Computed values

Crystal, Space group, Case, Method, Result, measured
ordered W0.75Mo0.25S2, "Pm, No. 6", "freestanding sheet, 2L", TM, calculated smallest direct gap 1.682 eV, "W0.75Mo0.25S2 (alloy, P63/mmc): band gap = 2.27 eV (1 layer, 300 K, scanning tunnelling spectroscopy)"
TiMoSe3Te, "P3m1, No. 156", "neutral point defect Te_Se (site 3 of 3), cell size N_atoms = 24", SOGGA11, density of states within about 0.4 eV of the Fermi level 0.347 states/eV per atom, -